First-principles data

DFT-r2SCAN predicts that Re3NiB [P63/mmc, no. 194] has a V/N of 12.5 Å3/atom.
DFT-r2SCAN gives Th2TiGeO8 [I-4m2, no. 119] a heat of formation of -3.37 eV atom⁻¹.
r2SCAN+rVV10 gives TlCoMn3O8 [R-3m] a Debye sound velocity of 2.15 km/s, a longitudinal sound velocity along the fastest direction of 6.97 km/s, a minimum sound velocity over all directions of 1.13 km/s, a characteristic acoustic impedance of the polycrystalline material of 23.4 MRayl and a κ_min (Cahill, 300 K) of 0.85 W/mK.
r2SCAN+rVV10 predicts that CsCuScSe3 [Cmcm, no. 63] has a V/N of 26.3 Å3/atom.
DFT-r2SCAN gives TiGa3 [Pm-3m, no. 221] a density of 6.92 g/cc, an E_coh of 3.63 eV atom⁻¹ and a N(E_F) of 0.564 per eV per atom.
When BeSe (F-43m) is measured, the cohesive energy is 725 kJ/mol (heats of formation). diffusion Monte Carlo on cohesion (with LDA's fixed nodes) predicts that B3 BeSe has a cohesive energy E_coh from diffusion quantum Monte Carlo of 3.95 eV atom⁻¹.
DFT-HSE06 gives H2SO4 [C2/c] a computed bandgap of 8.37 eV.
DFT-PBEsol gives CoTi4Te4 [I4/m] a maximum magnetic moment on an individual atom of 1.12 μ_B, a μ_0M of 0.00 T, a Fermi-level spin polarization magnitude of 0.0 % and an E(lowest non-FM order) − E(FM) of -13 meV per magnetic atom.
DFT-r2SCAN gives Li3NiCu5Ge3 [P3m1, no. 156] a net magnetization of 0.00 μB per atom.
PBEsol+DMFT at 600 K with J = 0.45 eV, paramagnetic gives La2NiAlO6 [C2/m, no. 12] (j: 0.45, double counting: following, kelvin: 600) a DMFT spectral gap in the paramagnetic state of 0.4 eV, a maximum persistent local moment μ_loc (one Cartesian component, paramagnetic DMFT) of 0.9 μ_B and a largest instantaneous local magnetic moment along one axis from DMFT of 1.25 μ_B.
Measurements on LaPdIn2 (Cmcm) find a volume of 23.24 Å³/atom (diffraction). DFT-PBE gives LaPdIn2 [Cmcm, no. 63] a V/N of 24.3 Å3/atom.
r2SCAN linear response predicts that RbCoO2 [I-42d, no. 122] (transition: Néel) has a mean-field Néel temperature T_N from linear-response theory of 1247 K, a θ_CW (linear response) of -1179 K, a spin-wave bandwidth (linear response) of 194 meV and a spin-wave speed c from linear-response exchange parameters of 59.4 km/s.
r2SCAN+rVV10 predicts that Be5B2C2 [P3m1, no. 156] has a computed bandgap of 0.95 eV.
DFT-r2SCAN predicts that La2MgN [Cmcm, no. 63] has a V/N of 25.2 Å3/atom.
DFT-r2SCAN predicts that ZnVO2 [R-3m, no. 166] has a density of 6.27 g/cc, an energy relative to competing phases of 239 meV atom⁻¹ and an E_coh of 4.81 eV atom⁻¹.
r2SCAN+rVV10 predicts that (C2H10N2)(Br2)Br2 [C2/m, no. 12] has a density of 2.67 g/cc, an energy relative to competing phases of 88 meV atom⁻¹ and an E_coh of 3.39 eV atom⁻¹.
DFT-PBE gives LiGdF4 [I41/a] a heat of formation of -3.71 eV atom⁻¹.
DFT-HSE06 predicts that NaAlTe2 [I4/mcm] has a heat of formation of -0.81 eV atom⁻¹.
DFT-r2SCAN gives BAsO3 [Pc, no. 7] a net magnetization of 0.00 μB per atom.
vdW-DF-cx predicts that Ba2PbI6 [P-3, no. 147] has a density of 5.76 g/cc and an energy relative to competing phases of 7 meV atom⁻¹.
DFT-r2SCAN gives BaLaNbVO6 [Pccm, no. 49] a density of 6.57 g/cc and an E_coh of 6.61 eV atom⁻¹.
DFT-r2SCAN gives Ba2BiF [I-42d, no. 122] a V/N of 35.1 Å3/atom.
r2SCAN+D4 gives H6Si2O [P21, no. 4] a net magnetization of 0.00 μB per atom.
PBEsol+DMFT at 600 K gives Ba3TiTc2O9 [P4/mmm, no. 123] (double counting: following, kelvin: 600) a DMFT magnetic-ion character of the band-edge states (lesser of the two edge values, 0 if there is no gap or a broad band defines it) of 62 %.
DFT-r2SCAN gives LuRhPdSn [F-43m, no. 216] a density of 11.63 g/cc, an energy relative to competing phases of 31 meV atom⁻¹, an E_coh of 5.13 eV atom⁻¹ and a N(E_F) of 0.55 per eV per atom.
a fit to the RPA's screening (on r2SCAN's bands) predicts that Sr3SnSe4 [R3m, no. 160] has an inverse screening length of 1.17 Å⁻¹.
DFT-PBE gives LuMg2Ir2Ga3 [P-6m2, no. 187] a density of 9.27 g/cc, an energy relative to competing phases of 88 meV atom⁻¹, an E_coh of 4.18 eV atom⁻¹ and a N(E_F) of 0.40 per eV per atom.
r2SCAN+U predicts that LaCrSbO6 [P2/c] (remark: the magnetic order is undecided) has a maximum magnetic moment on an individual atom of 1.71 μ_B, a μ_0M of 0.19 T and an E(lowest non-FM order) − E(FM) of 0.0 meV per magnetic atom.
DFT-r2SCAN predicts that RaBa3Ta2O9 [P-6, no. 174] has a heat of formation of -3.19 eV atom⁻¹.
r2SCAN+U+rVV10 predicts that CoWCl5 [C2221] has a net magnetization of 0.00 μB per atom.
DFT-r2SCAN predicts that Ir2NiSi [I4/mcm, no. 140] has a heat of formation of -0.43 eV atom⁻¹.
r2SCAN+rVV10 predicts that CsLi2Br3 [Cmc21, no. 36] has a heat of formation of -1.84 eV atom⁻¹.